Computed values

[PET-MAD-S 1.6 (machine-learned potential)] AuInSn in R-3m: mean atomic volume = 24.6 Å^3/atom
[PBE+D3(BJ)] PdTa₂N₃Br₃ in Cm: mean atomic volume = 18.3 Å^3/atom
[PBE] SnO₂ in P3₁21: mean atomic volume = 18.4 Å^3/atom; vs experimental value: SnO2 (P42/mnm): volume 11.92 Å³/atom (diffraction)
[PET-MAD-S 1.6 (machine-learned potential)] PtPb₄ in P4/nbm: mean atomic volume = 27.9 Å^3/atom; vs experimental value: volume 26.55 Å³/atom (diffraction)
[EAM (force field)] WCo in P-6m2: mean atomic volume = 14.4 Å^3/atom
[PBEsol] CdMg₄Te₅ in Cm: mean atomic volume = 33.6 Å^3/atom
[PET-OMat-S (machine-learned potential)] B1 PbSe: mean atomic volume = 30.0 Å^3/atom; vs experimental value: volume 28.71 Å³/atom (diffraction)
[LDA] Cu₄BrCl₃ in P-43m: mean atomic volume = 18.8 Å^3/atom
[PBEsol] ZrNbCN in R3m: mean atomic volume = 11.5 Å^3/atom
[r2SCAN] diamond-cubic Ge in Fd-3m: mean atomic volume = 22.9 Å^3/atom; vs experimental value: volume 22.63 Å³/atom (diffraction)
[PBEsol] Hf₂VNbN₄ in Pmm2: mean atomic volume = 10.4 Å^3/atom
[MACE-MPA-0 (machine-learned potential)] CuAu-ordered Ga₂AsP in P-4m2: mean atomic volume = 22.2 Å^3/atom
[r2SCAN] Zr₅AlSn₃ in P6₃/mcm: mean atomic volume = 21.5 Å^3/atom; vs experimental value: volume 21.16 Å³/atom (diffraction)
[SevenNet-l3i5 (machine-learned potential)] CoNi in R-3m: mean atomic volume = 10.7 Å^3/atom
[LDA] WSSe in R3m: mean atomic volume = 18.1 Å^3/atom
[MACE-MPA-0 (machine-learned potential)] YGaO₃ in R32: mean atomic volume = 12.5 Å^3/atom